rhombohedral Bi4TeSe5 (space group R3m, no. 160) by GFN1-xTB (tight binding) (remark: doubtful: the cell and its end members may not have kept one structure) => Bi2Te3–Bi2Se3 mixing energy (R-3m endmembers as reference) -1.041 meV/atom
MoReS2Te2 (space group Imm2), (110) surface, 10.0 Å film by PET-OMAD-S (machine-learned potential) => surface energy 0.59 J/m²
Hg3S2Se (space group I-4m2) by DFT-PBEsol => E_form -0.18 eV atom⁻¹
cubic Co7Al9 (space group Pm-3m, no. 221), substitutional indium impurity at the aluminum site (next to 7 Al and 7 Co), 1 out of 18 by DFT-PBEsol => substitution energy E_sub 1.77 eV
MgPt2In3 (space group R3m), Pd substituting for Pt (next to 5 In and 3 Mg), 1 in 8 by SevenNet-0 (machine-learned potential) => substitution energy E_sub 0.32 eV
trigonal InAlNSb (space group P3m1, no. 156), neutral antimony-site vacancy, 36-atom supercell by DFT (LDA) => density of states N(E) averaged over approximately E_F ± 0.4 eV 0.207 states/eV per atom
orthorhombic WMoTe4 (space group Pmn21, no. 31), sheet, 2L by PBE+D3(BJ) => mean nearest-neighbour distance 2.740 Å, geometric thickness (center to center of the outermost atoms) 10.98 Å, average spacing between adjacent layers 6.822 Å
trigonal Cu2InGaO4 (space group P-3m1, no. 164) by DFT (LDA) (remark: doubtful) => harmonic mean of the directional hole effective masses 2.393 m_0
monoclinic Hf3TaTi4Si8 (space group Pm, no. 6), substitutional aluminum impurity at the silicon site (site 8 of 8), 12.5% Al doping by DFT-PBEsol => density of states N(E) averaged over approximately E_F ± 0.4 eV 0.393 states/eV per atom
monoclinic SnSi4Ge5 (space group Cm, no. 8), neutral silicon-site vacancy (site 3 of 4), 30-atom supercell by DFT-PBE => density of states N(E) averaged over approximately E_F ± 0.4 eV 0.206 states/eV per atom
triclinic Bi4Sb2Te9 (space group P-1, no. 2), substitutional scandium impurity at the antimony site, 1 out of 4 by r²SCAN+rVV10 => a 4.349 Å, unit cell dimension b 10.76 Å, lattice parameter c 11.50 Å, average distance from the dopant site to its 6 nearest neighbors 2.970 Å, relative change in volume per atom -0.506 %
orthorhombic NbW3S8 (space group Pmm2, no. 25), neutral lithium interstitial, supercell size: 24 atoms, reference: pure elements by r²SCAN+D3(BJ) => formation energy -2.13 eV
cubic Cs2PdF6 (space group Fm-3m, no. 225), (110)-oriented surface, d_slab = 9.5 Å by DFT-PBEsol => conduction band minimum below the vacuum level 5.13 eV
In3As2Sb (space group I-4m2), Ge substituting for Sb, 1 in 5 by MACE-MPA-0 (machine-learned potential) => substitution energy E_sub 0.42 eV
rhombohedral InAlAsSb (space group R3m, no. 160), neutral indium-site vacancy, supercell size: 28 atoms, reference: pure elements by PBE+D3 (remark: doubtful: it includes the strain energy of another functional's geometry) => formation energy 3.17 eV
monoclinic PdNi (space group C2/m, no. 12), (100)-oriented surface, d_slab = 8.7 Å by DFT-PBE => workfunction 5.05 eV
orthorhombic germanium monosulfide, sheet, 4L by rev-vdW-DF2 => calculated band gap E_g 1.28 eV [experimental value: GeS (Pnma): band gap 1.6 eV (nanostructure, 60 layers, absorption edge)]
tetragonal In5P3As2 (space group I-4m2, no. 119) by DFT-PBE => bulk modulus 55 GPa
MnZn (space group Pm-3m), (110) surface, 4.2 Å film by DFT-PBEsol => surface energy 1.82 J/m²
hexagonal Zr3Al (space group P63/mmc, no. 194), (0001)-oriented surface, d_slab = 5.0 Å by EAM (force field) => surface energy 1.21 J/m²
tetragonal Ba2Mn3As2O2 (space group I-4m2, no. 119), substitutional tellurium impurity at the arsenic site, 1 out of 8 by DFT-PBEsol => substitution energy E_sub 0.47 eV
zinc blende scandium nitride (space group F-43m, no. 216) by DFT-PBEsol => max. Γ phonon freq. (computed cell) 610.5 cm⁻¹
orthorhombic tantalum pentoxide (space group Pmmn, no. 59), (010)-oriented surface, d_slab = 19.5 Å by vdW-DF-C09 => ionization potential (IP) 5.54 eV
trigonal MgZnO2 (space group P3m1, no. 156), substitutional nitrogen impurity at the oxygen site (next to 1 Mg and 3 Zn), 5.56% N doping by DFT-PBEsol => total magnetic moment per cell 1 μ_B, largest atomic spin magnetic moment 0.464 μ_B
KO4Cl, (001) film, approximately 7 Å thick, with S on the outermost O sites by DFT-PBE => mean nearest-neighbour distance 1.793 Å, geometric thickness (center to center of the outermost atoms) 7.720 Å, distance from a substituted site to the nearest host atom in the film 1.954 Å
trigonal Si6Ge5Sn (space group P3m1, no. 156), neutral germanium on the silicon site (site 2 of 6), 36-atom supercell by DFT-PBEsol => mean radial shift ⟨Δr⟩ of the defect's first neighbours (negative if inward) 0.040 Å, maximum host-atom displacement 0.041 Å
Zr2Si (space group I4/mcm), (101) surface, 10.3 Å film by DFT-PBEsol => surface energy 2.19 J/m²
tetragonal GaBP2 (space group P-4m2, no. 115) by DFT-PBE (remark: doubtful: it includes the strain energy of another functional's geometry) => BP–GaP mixing energy (F-43m endmembers as reference) 233.3 meV/atom
orthorhombic In4PAs3 (space group Amm2, no. 38) by DFT-PBEsol => a 4.271 Å, unit cell dimension b 8.546 Å, lattice parameter c 12.07 Å, calculated density 5.392 g/cm^3, mean nearest-neighbour distance 2.595 Å, avg. distance from In to its 4 NNs 2.615 Å
orthorhombic GeZrO4 (space group Cmmm, no. 65), (010)-oriented surface, d_slab = 13.4 Å by PET-OMAD-S (machine-learned potential) => surface energy 1.09 J/m²
orthorhombic RuNi2Si6 (space group Immm, no. 71) by PET-OMat-S (machine-learned potential) => lowest zone-center optical phonon frequency (negative if imaginary) 109.5 cm⁻¹
orthorhombic titanium monoboride (space group Pnma, no. 62), (001)-oriented surface, d_slab = 4.5 Å by DFT-PBE => calculated band gap E_g 0.00 eV [experimental value: bulk TiB (Pnma): band gap 0 eV (a metal, no gap)]